Calculated properties

| Formula | Space group | System | Functional | Remark | Result | experimental value |
|---|---|---|---|---|---|---|
| Ba2Cu2Cd2Te5 | C2/m | - | hybrid DFT (HSE06) | - | density 5.976 g/cm³; mean distance to the nearest neighbour 2.841 Å; lattice constant a 15.81 Å; lattice constant b 4.600 Å; lattice constant c 10.50 Å; β of the conventional cell 113.1 ° | - |
| In3ScZr2 | Cmmm | - | DFT (r2SCAN) | - | longest distance from Sc to its first shell of neighbours 3.166 Å | - |
| CdPb3Se4 | Amm2 | lattice parameters set to Pb3CdS4 values | r²SCAN+rVV10 | - | mean distance to the nearest neighbour 2.772 Å; mean distance from the Se site to its 5 nearest neighbours 2.886 Å | - |
| AlIn3P2Sb2 | P3m1 | +0.5% (10-10) biaxial strain | LAK | - | volume 30.4 Å³/atom | - |
| Co3Sn4 | R-3m | - | DFT (r2SCAN) | - | density of states within about 0.2 eV of the Fermi level 0.308 states/eV per atom; spin polarisation near the Fermi level 21.39 %; shear modulus (Hill average) 34.57 GPa; Young's modulus (Hill average) 94.40 GPa; elastic constant C11 157.7 GPa; elastic constant C12 93.90 GPa | - |
| PbS3Se2Zn4 | Imm2 | - | r²SCAN+rVV10 | - | hole mass (harmonic mean over directions) 0.395 m_e | - |
| AlCuPt | Imma | - | WC | - | density of states within about 0.2 eV of the Fermi level 0.382 states/eV per atom | - |
| PtSe6SnZr | P3m1 | +3% (0001) biaxial strain | rSCAN | - | calculated smallest direct gap 0.866 eV | - |
| 1T-NbSe2 | - | - | optB88-vdW | - | density of states within about 0.2 eV of the Fermi level 0.640 states/eV per atom; mean Fermi velocity 4.307 10⁵ m/s | - |
| Ge2Ru4Si2TaZr2 | Immm | - | DFT (r2SCAN) | - | volume 15.7 Å³/atom | - |
| Nb6W | I4/mmm | - | DFT (PBEsol) | doubtful | density of states within about 0.2 eV of the Fermi level 1.251 states/eV per atom | - |
| N | Immm | - | HSE06+D3 | - | longest distance from N to its first shell of neighbours 1.102 Å | - |
| CuNbO3 | P21/c | - | DFT (PBEsol) | without LO-TO splitting | top optical phonon 793 cm-1 | - |
| Cu4S3 | I41/amd | - | DFT (PBEsol) | - | reflectance at 589 nm 32.20 %; refractive index at 589 nm 2.384; extinction coefficient at 589 nm 1.617; refractive index at 193 nm 1.729; extinction coefficient at 193 nm 1.144 | - |
| Co6MnTi | P4/mmm | +1.5% (001) biaxial strain | PET-OMat-S (machine-learned potential) | - | volume 11.0 Å³/atom | - |
| SnZn5Te6 | P3m1 | - | GLLB-SC | - | hole mass (harmonic mean over directions) 0.375 m_e | - |
| F8MnO2V2 | C2/m | at a pressure of 1 GPa | r²SCAN+rVV10 | - | net moment 0.38 μB/atom | - |
| In5AsSb4 | R3m | - | DFT (r2SCAN) | - | volume 33.9 Å³/atom | - |
| AgAu2Ni3Pb2 | Amm2 | - | DFT (r2SCAN) | - | energy of formation 0.21 eV/atom | - |
| FeP4Ru | P2/m | - | hybrid DFT (HSE06) | - | mean electron mass 0.72 m_e | - |
| Bi | Pnma | - | PET-OMAD-S (machine-learned potential) | - | volume 32.6 Å³/atom | Bi (R-3m): volume = 34.99 Å³/atom (4 K, diffraction) |
| Cd2La3Sn4 | C2/m | - | hybrid DFT (HSE06) | - | volume 28.8 Å³/atom | - |
| FeRuZn6 | Cmcm | under +2.25% shear between [010] and [001] | hybrid DFT (HSE06) | - | net moment 0.00 μB/atom | - |
| C12H8N2O4 | P-1 | - | PBEsol+D3(BJ) | - | mean electron mass 0.99 m_e | - |
| Ca3GeO | Imma | +2.25% uniaxial strain parallel to [010] | DFT (r2SCAN) | - | volume 21.2 Å³/atom | unstrained Ca3GeO (Pm-3m): volume = 21.14 Å³/atom (diffraction) |
| KAuH2S2 | Pm | - | PET-OMAD-S (machine-learned potential) | - | volume 18.9 Å³/atom | - |
| Nb7Cu | I4/mmm | - | DFT (r2SCAN) | - | density 8.544 g/cm³; mean distance to the nearest neighbour 2.807 Å; lattice constant a 4.594 Å; lattice constant c 13.15 Å; mean distance from the Nb site to its 8 nearest neighbours 2.826 Å | - |
| Li6UO6 | R-3 | - | B1WC | - | calculated smallest direct gap 3.974 eV | - |
| CaO6PbSn2 | P4/mmm | - | DFT (r2SCAN) | - | energy of formation -1.97 eV/atom | - |
| InMo4Ti | F-43m | - | PET-OMat-S (machine-learned potential) | - | energy of formation 0.16 eV/atom | - |
| rhombohedral Se | R-3 | at a pressure of 4.5 GPa | HSE06+D3 | doubtful | mean electron mass 0.27 m_e | - |
| Br2LiO4Sb3 | Amm2 | -2% (100) biaxial strain | hybrid DFT (HSE06) | - | longest distance from Br to its first shell of neighbours 4.181 Å; strain normal to the (100) plane 0.464 % | - |